DFT (r2SCAN) predicts that MoTaW<sub>2</sub> (C2/m) has a unit-cell edge length a of 5.506 Å, a lattice parameter b of 9.039 Å, a unit cell dimension c of 2.771 Å, a crystallographic density D<sub>x</sub> of 16.47 g/cm^3, a ⟨d<sub>NN</sub>⟩ of 2.753 Å and a lattice parameter β (conventional cell) of 109.5 degrees.
DFT (r2SCAN) predicts that Ge<sub>2</sub>V<sub>2</sub>Y (I4/mmm) has a unit-cell edge length a of 3.875 Å, a unit cell dimension c of 11.52 Å, a crystallographic density D<sub>x</sub> of 6.449 g/cm^3 and a ⟨d<sub>NN</sub>⟩ of 2.620 Å.
DFT (r2SCAN) gives NbTa<sub>5</sub> (Cmmm) a unit-cell edge length a of 4.675 Å, a lattice parameter b of 14.02 Å, a unit cell dimension c of 3.301 Å, a crystallographic density D<sub>x</sub> of 15.31 g/cm^3 and a ⟨d<sub>NN</sub>⟩ of 2.848 Å.
hybrid DFT (HSE06) gives Pb3SeTe2 (Immm) (+1% biaxial strain in the (001) plane) a unit-cell edge length a of 4.565 Å, a lattice parameter b of 6.484 Å, a unit cell dimension c of 13.49 Å, a crystallographic density D<sub>x</sub> of 7.948 g/cm^3, a ⟨d<sub>NN</sub>⟩ of 3.173 Å and a shortest Se–X distance (X in the first shell) of 3.107 Å.
DFT (r2SCAN) gives CuIn<sub>4</sub>Ni (P4/mmm) (pressure: 3 GPa) a unit-cell edge length a of 4.341 Å, a unit cell dimension c of 6.179 Å, a crystallographic density D<sub>x</sub> of 8.292 g/cm^3, a ⟨d<sub>NN</sub>⟩ of 2.650 Å, a shortest Cu–X distance (X in the first shell) of 2.686 Å and a longest Cu bond length in the first coordination shell of 2.686 Å.
DFT (r2SCAN) predicts that Al<sub>3</sub>As<sub>2</sub>InP<sub>2</sub> (R3m) (+1% (0001) biaxial strain) has a unit-cell edge length a of 4.060 Å, a unit cell dimension c of 39.18 Å, a crystallographic density D<sub>x</sub> of 3.630 g/cm^3, a ⟨d<sub>NN</sub>⟩ of 2.421 Å, a shortest P–X distance (X in the first shell) of 2.357 Å and a longest P bond length in the first coordination shell of 2.520 Å.
hybrid DFT (HSE06) gives monoclinic MgO<sub>4</sub>W (-1% (001) biaxial strain) a unit-cell edge length a of 4.644 Å, a lattice parameter b of 5.628 Å, a unit cell dimension c of 4.951 Å, a crystallographic density D<sub>x</sub> of 6.986 g/cm^3, a ⟨d<sub>NN</sub>⟩ of 1.863 Å and a shortest O–X distance (X in the first shell) of 1.779 Å. Measurements on MgO4W (wolframite, P2/c) find a = 4.689, b = 5.675, c = 4.928 Å (powder x-ray diffraction, on the paper's own axes). Measurements on unstrained MgO4W (P2/c) find a density of 6.89 g/cm³.
DFT (r2SCAN) gives A15 Cr a unit-cell edge length a of 4.509 Å, a crystallographic density D<sub>x</sub> of 7.537 g/cm^3, a ⟨d<sub>NN</sub>⟩ of 2.321 Å and a Cr–neighbour distance averaged over the 12 closest atoms of 2.577 Å. Experiment gives Cr (Pm-3n) a = 4.588 Å (Cr3Si type) and a density of 7.152 g/cm³ (Cr3Si type).
DFT (r2SCAN) predicts that Ga2NSb (Pmc21) (-1.2% uniaxial strain along [100]) has a unit-cell edge length a of 3.650 Å, a lattice parameter b of 6.651 Å, a unit cell dimension c of 6.141 Å, a crystallographic density D<sub>x</sub> of 6.132 g/cm^3, a ⟨d<sub>NN</sub>⟩ of 2.159 Å and a shortest Sb–X distance (X in the first shell) of 2.603 Å.
DFT (r2SCAN) gives Cs2AgCl7 (I4/mmm) (+2.4% uniaxial strain along [001]) a unit-cell edge length a of 7.683 Å, a unit cell dimension c of 10.79 Å, a crystallographic density D<sub>x</sub> of 3.241 g/cm^3, a ⟨d<sub>NN</sub>⟩ of 2.621 Å, a shortest Cl–X distance (X in the first shell) of 2.301 Å and a longest Cl bond length in the first coordination shell of 2.323 Å.
DFT (r2SCAN) predicts that K2NaH2F (Cm) has a unit-cell edge length a of 19.38 Å, a lattice parameter b of 3.724 Å, a unit cell dimension c of 6.508 Å, a crystallographic density D<sub>x</sub> of 1.835 g/cm^3, a ⟨d<sub>NN</sub>⟩ of 2.549 Å and a lattice parameter β (conventional cell) of 109.6 degrees.
DFT (r2SCAN) gives AlLiMoOs (F-43m) a unit-cell edge length a of 6.039 Å, a crystallographic density D<sub>x</sub> of 9.655 g/cm^3 and a ⟨d<sub>NN</sub>⟩ of 2.615 Å.
DFT (r2SCAN) gives S<sub>2</sub>TeZn<sub>3</sub> (Imm2) a unit-cell edge length a of 3.990 Å, a lattice parameter b of 11.96 Å, a unit cell dimension c of 5.604 Å, a crystallographic density D<sub>x</sub> of 4.817 g/cm^3 and a ⟨d<sub>NN</sub>⟩ of 2.384 Å.
DFT (r2SCAN) gives cubic spinel Ge<sub>3</sub>N<sub>4</sub> (+3% axial strain in the [111] direction) a unit-cell edge length a of 8.280 Å, a crystallographic density D<sub>x</sub> of 6.414 g/cm^3, a ⟨d<sub>NN</sub>⟩ of 1.935 Å, a shortest Ge–X distance (X in the first shell) of 1.899 Å, a longest Ge bond length in the first coordination shell of 2.007 Å and an average lateral strain of -0.332 %. Experiment gives unstrained Ge3N4 (Fd-3m) a = 8.213 Å (powder, X-ray diffraction). Experiment gives unstrained Ge3N4 (γ, spinel, Fd-3m) a density of 6.57 g/cm³.
DFT (r2SCAN) predicts that cubic O<sub>3</sub>Re (Pm-3m) (+1% axial strain in the [111] direction) has a unit-cell edge length a of 3.750 Å, a crystallographic density D<sub>x</sub> of 7.375 g/cm^3, a ⟨d<sub>NN</sub>⟩ of 1.875 Å, a shortest Re–X distance (X in the first shell) of 1.875 Å, a longest Re bond length in the first coordination shell of 1.875 Å and an average lateral strain of -0.370 %. Experiment gives unstrained O3Re (Pm-3m) a density of 7.43 g/cm³. Experiment gives unstrained O3Re (simple cubic, Pm-3m) a = 3.734 Å.
DFT (r2SCAN) predicts that Ag<sub>3</sub>Sc<sub>2</sub> (I4/mmm) has a unit-cell edge length a of 3.503 Å, a unit cell dimension c of 15.61 Å, a crystallographic density D<sub>x</sub> of 7.170 g/cm^3, a ⟨d<sub>NN</sub>⟩ of 2.910 Å and a Sc–neighbour distance averaged over the 14 closest atoms of 3.130 Å.
hybrid DFT (HSE06) gives AgHgLiSe<sub>3</sub>SiTe (P1) a unit-cell edge length a of 5.911 Å, a lattice parameter b of 5.907 Å, a unit cell dimension c of 7.297 Å, a crystallographic density D<sub>x</sub> of 5.572 g/cm^3 and a ⟨d<sub>NN</sub>⟩ of 2.441 Å.
DFT (r2SCAN) gives InIrLi<sub>2</sub> (F-43m) a unit-cell edge length a of 6.264 Å, a crystallographic density D<sub>x</sub> of 8.672 g/cm^3 and a ⟨d<sub>NN</sub>⟩ of 2.712 Å.
DFT (r2SCAN) predicts that MgCu4In (F-43m) has a unit-cell edge length a of 6.984 Å, a crystallographic density D<sub>x</sub> of 7.668 g/cm^3 and a ⟨d<sub>NN</sub>⟩ of 2.608 Å. As measured, it has a = 7.059 Å (X-ray diffraction).
hybrid DFT (HSE06) predicts that BaMnOS (P2<sub>1</sub>/m) has a unit-cell edge length a of 4.089 Å, a lattice parameter b of 6.158 Å, a unit cell dimension c of 6.791 Å, a crystallographic density D<sub>x</sub> of 4.894 g/cm^3, a ⟨d<sub>NN</sub>⟩ of 2.330 Å and a lattice parameter β (conventional cell) of 107.5 degrees.
r2SCAN+D3(BJ) gives As<sub>4</sub>Se<sub>3</sub> (R-3m) a unit-cell edge length a of 3.748 Å, a unit cell dimension c of 39.37 Å, a crystallographic density D<sub>x</sub> of 5.581 g/cm^3, a ⟨d<sub>NN</sub>⟩ of 2.611 Å, a shortest Se–X distance (X in the first shell) of 2.610 Å and a longest Se bond length in the first coordination shell of 2.779 Å.
DFT (r2SCAN) gives InMgN<sub>2</sub>Ti<sub>4</sub> (P-6m2) a unit-cell edge length a of 3.072 Å, a unit cell dimension c of 14.19 Å, a crystallographic density D<sub>x</sub> of 5.136 g/cm^3 and a ⟨d<sub>NN</sub>⟩ of 2.317 Å.
hybrid DFT (HSE06) predicts that Br<sub>2</sub>CoF<sub>2</sub>K<sub>2</sub> (C2/m) has a unit-cell edge length a of 12.76 Å, a lattice parameter b of 4.026 Å, a unit cell dimension c of 7.451 Å, a crystallographic density D<sub>x</sub> of 3.405 g/cm^3, a ⟨d<sub>NN</sub>⟩ of 2.345 Å and a lattice parameter β (conventional cell) of 121.4 degrees.
hybrid DFT (HSE06) predicts that Cl<sub>4</sub>CsK<sub>3</sub> (Cmmm) has a unit-cell edge length a of 9.269 Å, a lattice parameter b of 13.08 Å, a unit cell dimension c of 4.610 Å, a crystallographic density D<sub>x</sub> of 2.330 g/cm^3, a ⟨d<sub>NN</sub>⟩ of 3.211 Å and a shortest Cl–X distance (X in the first shell) of 3.150 Å.
DFT (r2SCAN) gives Al4NAs3 (Amm2) (+1.5% biaxial strain in the (001) plane) a unit-cell edge length a of 3.840 Å, a lattice parameter b of 7.718 Å, a unit cell dimension c of 10.48 Å, a crystallographic density D<sub>x</sub> of 3.705 g/cm^3, a ⟨d<sub>NN</sub>⟩ of 2.197 Å and a shortest N–X distance (X in the first shell) of 1.973 Å.
DFT (PBEsol) predicts that ErFe2Si2 (I4/mmm) (-1% biaxial strain in the (001) plane) has a unit-cell edge length a of 3.849 Å, a crystallographic density D<sub>x</sub> of 7.817 g/cm^3, a ⟨d<sub>NN</sub>⟩ of 2.395 Å, a shortest Fe–X distance (X in the first shell) of 2.246 Å and a longest Fe bond length in the first coordination shell of 2.246 Å. When unstrained ErFe2Si2 (I4/mmm) is measured, a = 3.882, c = 9.876 Å (293 K, powder diffraction).
DFT (r2SCAN) gives GeO<sub>4</sub>Ti (Cc) (-1% (100) biaxial strain) (remark: doubtful) a unit-cell edge length a of 5.656 Å, a lattice parameter b of 9.386 Å and a unit cell dimension c of 9.046 Å.
hybrid DFT (HSE06) predicts that CaKSb (P4/nmm) has a unit-cell edge length a of 5.335 Å, a unit cell dimension c of 8.297 Å, a crystallographic density D<sub>x</sub> of 2.826 g/cm^3 and a ⟨d<sub>NN</sub>⟩ of 3.290 Å.
DFT (PBEsol) predicts that ClCsLi<sub>2</sub>Te (I4mm) has a unit-cell edge length a of 4.494 Å, a unit cell dimension c of 13.98 Å, a crystallographic density D<sub>x</sub> of 3.643 g/cm^3 and a ⟨d<sub>NN</sub>⟩ of 2.832 Å.
DFT (r2SCAN) gives CsLiI2 (P4/nmm) (-1.5% uniaxial strain along [001]) a unit-cell edge length a of 5.631 Å, a unit cell dimension c of 10.49 Å, a crystallographic density D<sub>x</sub> of 3.930 g/cm^3, a ⟨d<sub>NN</sub>⟩ of 3.036 Å, a shortest Li–X distance (X in the first shell) of 2.694 Å and a longest Li bond length in the first coordination shell of 2.958 Å.
DFT (r2SCAN) gives cubic RuTe<sub>2</sub> (pressure: 2 GPa) a unit-cell edge length a of 6.405 Å, a crystallographic density D<sub>x</sub> of 9.004 g/cm^3, a ⟨d<sub>NN</sub>⟩ of 2.652 Å, a shortest Te–X distance (X in the first shell) of 2.652 Å, a longest Te bond length in the first coordination shell of 2.815 Å and a volumetric strain of -1.587 %. Experiment gives RuTe2 (C2 (pyrite type), Pa-3) at ambient pressure a = 6.37 Å (diffraction). Experiment gives RuTe2 (pyrite, Pa-3) at ambient pressure a density of 9.066 g/cm³.
r2SCAN+D3(BJ) predicts that GaIn<sub>3</sub>S<sub>2</sub>Se<sub>2</sub> (R3m) (pressure: 1.5 GPa) has a unit-cell edge length a of 3.840 Å, a unit cell dimension c of 47.84 Å, a crystallographic density D<sub>x</sub> of 5.187 g/cm^3, a ⟨d<sub>NN</sub>⟩ of 2.523 Å, a shortest Ga–X distance (X in the first shell) of 2.477 Å and a longest Ga bond length in the first coordination shell of 2.598 Å.